1. cadmium metastannate in P21/m, In incorporated on the Sn sublattice (InSn), 1 out of 6: HSE theoretical widest gap near the Fermi level 1.798 eV, theoretical gap between filled and empty levels 0.451 eV, net spin moment of the cell 1 μB, largest spin moment on one atom 0.280 μB [experimental value: undoped CdSnO3 (perovskite): band gap 3.0 eV]
2. Y4Ir7Ge6 in Im-3m, neutral Y antisite on the Ir site (YIr) (4-fold site), supercell size: 34 atoms: GGA-PBEsol density of states within about 0.4 eV of the Fermi level 0.370 states/eV per atom
3. ZrNb2Mo in P4/mmm: MACE-MPA-0 (machine-learned potential) formation energy 0.0 eV/atom
4. laitakarite (Bi4Se3) in R-3m, Be substituting for Bi (3-fold site), 1 in 16: rVV10 (remark: doubtful: the moment doesn't fit the electron count, so bands are partly filled on this k-mesh) net spin moment of the cell 0.525 μB, largest spin moment on one atom 0.050 μB
5. ordered BiSbS1.5Se1.5 in Pmc21, 2D form, 1-layer: HISS (remark: doubtful) electron affinity 4.5 eV
6. Ag2Cu3F8 in C2/m: r²SCAN+rVV10 largest spin moment on one atom 0.780 μB
7. Sc2HfRu3 in P-3m1: BEEF-vdW density of states within about 0.4 eV of the Fermi level 0.660 states/eV per atom
8. Nb3B2 in P4/mbm, Cd incorporated on the Nb sublattice (CdNb) (12-fold site), 1 out of 18: r²SCAN lattice constant a 6.211 Å, lattice constant c 3.303 Å, mean distance from the doped site to its 12 nearest neighbours 2.768 Å, change in volume per atom 0.413 %
9. Mg2Cd3Te5 in Imm2, (100) surface, 4.6 Å film: TM theoretical smallest direct gap 2.522 eV [experimental value: Cd0.6Mg0.4Te (alloy, F-43m): band gap 2.35 eV (film, 5 K)]
10. BaGa4O7 in P63/m: MACE-MPA-0 (machine-learned potential) formation energy -2.2 eV/atom
11. YAgS2 in P-421m, neutral Y vacancy defect (VY), supercell size: 32 atoms: LDA (remark: doubtful) net spin moment of the cell 0.003 μB, largest spin moment on one atom 0.000 μB
12. NaAg3TiTe4 in P-43m, Mn substituting for Ag, 1 in 12: SevenNet-l3i5 (machine-learned potential) substitution energy 0.2 eV
13. (11-20) Co3NiCu2 surface in P-6m2, film thickness 4.9 Å: HISS (remark: doubtful: the cells may be in different spin or electronic states, so their differences needn't come from the stated change) density of states within about 0.2 eV of the Fermi level 0.284 states/eV per atom, spin polarisation near the Fermi level 3.54 %
14. (001) In2HfCl2Br4 surface in C2/m, film thickness 6.0 Å: HISS+SOC theoretical smallest direct gap 4.383 eV
15. Ca6AlFeO2 in Fm-3m: LDA+U density of states within about 0.4 eV of the Fermi level 0.952 states/eV per atom, spin polarisation near the Fermi level -38.72 %, largest spin moment on one atom 3.205 μB
16. UWC2 in Pnma, Re substituting for W, 25% Re: HSE density of states within about 0.4 eV of the Fermi level 0.536 states/eV per atom
17. Cr2TiO4 in Fddd, neutral O interstitial, 28-atom cell: MGGAC theoretical widest gap near the Fermi level 0.772 eV, theoretical gap between filled and empty levels 0.772 eV
18. V5Ga3 in Fmmm, neutral Ga vacancy defect (Va_Ga) (10-fold site), in the vanadium-rich limit, using a cell of 32 atoms: PET-MAD-S 1.6 (machine-learned potential) formation energy 3.0 eV
19. (10-10) Y3ZnAl2 surface in P-3m1, film thickness 4.4 Å: r²SCAN surface energy 1.2 J/m2
20. cadmium sulphide in R3m, neutral interstitial H (H_i), supercell size: 24 atoms: r²SCAN (remark: doubtful: the moment doesn't fit the electron count, so bands are partly filled on this k-mesh) net spin moment of the cell 0.778 μB, largest spin moment on one atom 0.151 μB
21. FePt3 in P63/mmc, neutral interstitial H (H_i), in the platinum-rich limit, using a cell of 24 atoms: HSE (remark: doubtful: it includes the strain energy of another functional's geometry) formation energy 0.5 eV
22. MgGe2I6 in C2/m, 2D form, 1-layer: vdW-DF2 ionization potential 5.9 eV
23. Ba3Ag5, (110) film, about 9 Å thick, with La for the outermost Ba: GGA-PBEsol density of states within about 0.2 eV of the Fermi level 0.704 states/eV per atom
24. Ti5Ru4Ga in P4/mmm: r²SCAN volume 15 Å³/atom
25. SnPtS2Se2 in Cm, 2D form, 1-layer: r²SCAN+D3(BJ)-ATM+SOC (remark: doubtful) ionization potential 5.7 eV
26. Ra2YOsO6 in Fm-3m, Ba incorporated on the Ra sublattice (BaRa), 1 out of 8: MS0 (remark: not the ground state; doubtful: it includes the strain energy of another functional's geometry) substitution energy -0.4 eV
27. NbPt6Ga in P4/mmm, neutral Pt antisite on the Ga site (PtGa), 32-site supercell, all Δμ = 0 relative to the elemental phases: r²SCAN+SOC formation energy 1.7 eV
28. CsBrF2 in P63/mmc: HSE formation energy -1.8 eV/atom
29. ordered YGa0.75Al0.25 in Pmm2, neutral Ga vacancy defect (VGa) (site 3 of 3), 32-site supercell, all Δμ = 0 relative to the elemental phases: GGA-PBEsol formation energy 2.4 eV
30. ordered TiTa0.25Nb0.75C2 in C2/m: r²SCAN+D3(BJ)-ATM density of states within about 0.4 eV of the Fermi level 0.295 states/eV per atom
31. (001) Mn2Pt6Ni surface in Fmmm, film thickness 11.6 Å: SOGGA (remark: not the ground state) work function 5.2 eV
32. LaCr2P2 in I4/mmm: PET-OMat-S (machine-learned potential) (remark: without LO-TO splitting) highest zone-center phonon 375 cm-1